First-principles data

At the PBEsol+D3 level, the (010) surface of InAl4As3Sb2 (Imm2) (8.4 Å film) shows an E$_{vac}$ − E$_{CBM}$ of 4.04 eV. According to r2SCAN-L, the Mg-Y-Co-Cu compound MgYCoCu$_3$ (R3m, #160) has a formation energy from the elements of -0.15 eV per atom. At the LDA level, Bi2Se3 (R-3c) (remark: doubtful: it includes the strain energy of another functional's geometry) shows a formation energy from the elements of -0.27 eV per atom. Experimentally, Bi2Se3 (R-3m) has a formation enthalpy of -140.2 kJ/mol, or -0.2906 eV/atom. At the r2SCAN+rVV10 level, FeCo2PtNi4 (Pmmm) shows a mean density of states in a window of roughly ±0.4 eV centred on E$_F$ of 0.730 states/eV per atom, a spin polarisation in the vicinity of the Fermi level of -62.92 % and a maximum local spin moment of 3.037 μ_B. At the PBEsol level, the (110) face of La-Ag-In compound La$_4$AgIn (P4/mmm, #123) (5.5 Å film) shows an electron work function of 3.29 eV. At the PET-MAD-S 1.6 (machine-learned potential) level, the Ti-Cu-Al compound TiCu$_4$Al (Cmmm, #65) shows a cell volume per atom of 12.7 Å3/atom. According to optB88-vdW, a 2D form of ε-InSe (3 layers) has a computed minimum direct band gap of 0.838 eV. Experiment gives InSe (P-6m2) an optical gap of 2.84 eV (film, 1 layer, 300 K, photoluminescence). At the DD-r2SCANH level, magnesium-site manganese ($\mathrm{Mn_{Mg}}$) (site 1 of 2) in Mg$_2$SiO$_4$ (P-3m1, #164) (1 in 12) shows a computed maximum bandgap in the neighbourhood of the Fermi energy of 7.848 eV, a computed HOMO-LUMO gap of 7.848 eV, a total spin moment m$_s$ of the cell of 5 μ_B and a maximum local spin moment of 4.683 μ_B. Experiment gives undoped Mg2SiO4 (forsterite, Pnma) a band gap of 8.8 eV. According to r2SCAN, the lead cadmium sulfide Pb$_2$CdS$_3$ (Cmcm, #63) has an electron effective mass m* of 0.45 m0. According to r2SCAN, a neutral vacant nitrogen site ($\mathrm{Va_{N}}$) (3-fold site) in SrGeN$_2$ (P2$_1$/c, #14) (32-atom cell, from the pure elements) has a defect formation energy of 2.36 eV. According to r2SCAN+SOC, a neutral N vacancy (5-fold site) in Zr5N5O2 (C2/m) (36-atom cell) (remark: doubtful: the average over energy may be far from the value at the Fermi level itself, and can even change the other way) has a mean density of states in a window of roughly ±0.4 eV centred on E$_F$ of 0.123 states/eV per atom. At the r2SCAN level, vanadium-site molybdenum ($\mathrm{Mo_{V}}$) (15-fold site) in V-Cr compound V$_6$Cr$_7$ (R-3m, #166) (1 in 24) shows an energy of substitution of -0.04 eV. At the r2SCAN level, As substituting for Ge (site 2 of 2) in IrPd3Ge2Si2 (Pm) (25% As) shows a unit-cell edge length a of 5.597 angstrom, a cell parameter along the b axis of 3.565 angstrom, a lattice constant c of 6.180 angstrom, an average distance from the dopant site to its 8 nearest neighbors of 2.665 angstrom and a lattice volume change on a per-atom basis of 0.782 %. According to PBEsol, the lithium palladium zinc oxide Li$_2$PdZnO$_4$ (P2/m, #10) has a K$_0$ of 118 GPa. At the PBEsol level, tantalum-site molybdenum ($\mathrm{Mo_{Ta}}$) in Hf-Ta-Au compound Hf$_2$TaAu (P4/mmm, #123) (1 in 8) shows an energy of substitution of -0.39 eV. According to HSE06, calcium-site lutetium ($\mathrm{Lu_{Ca}}$) in ilmenite-type CaSnO$_3$ (25% Lu) has a computed maximum bandgap in the neighbourhood of the Fermi energy of 3.668 eV and a computed HOMO-LUMO gap of 0.000 eV. Experiment gives undoped CaSnO3 (R-3) a band gap of 4.4 eV (powder, optical absorption).